Calculated properties

SnMoS2Se2 (P-6m2) / HISS / calculated smallest direct gap 1.379 eV
MgS (F-43m) / r²SCAN / volume 22.6 Å³/atom; vs experimental value: MgS (Fm-3m): volume = 17.61 Å³/atom (diffraction)
ordered AlP0.25As0.75 (P-4m2) / HSE06 / calculated band gap 2.02 eV
Ti2WB6 (R-3m) / HISS / lowest optical phonon at the zone centre (negative if imaginary) 217.1 cm⁻¹
BaSr2Sb2 (P-3m1) / vdW-DF3-opt1 / volume 39.0 Å³/atom
SnCuGe (F-43m) / SOGGA / shear modulus (Hill average) 5.91 GPa / Young's modulus (Hill average) 17.35 GPa / elastic constant C11 124.7 GPa / elastic constant C12 69.40 GPa / elastic constant C44 0.34 GPa / Poisson's ratio (Hill average) 0.467
MoTi3C2Si2 (Pmm2) / r²SCAN / volume 13.5 Å³/atom
Zr2Si (I4/mcm) / r²SCAN / energy of formation -0.84 eV/atom; vs experimental value: formation enthalpy = -208.5 kJ/mol (tetragonal)
PdPt3S8 (P-3m1) / r²SCAN+rVV10 (remark: doubtful: it includes the strain energy of another functional's geometry) / energy of formation -0.47 eV/atom
LiI (P-3m1), -1% uniaxial strain along [1-100] / rVV10 / energy relative to the unstrained cell 0.102 meV/atom / uniaxial stress, positive in tension -0.101 GPa
Nb2TiMo (Cmm2) / HSE06 (remark: doubtful: it includes the strain energy of another functional's geometry) / energy of formation 0.00 eV/atom
Na2PdH6 (Fm-3m), +1% uniaxial deformation along [001] / PBEsol (remark: without LO-TO splitting) / top optical phonon 1961 cm-1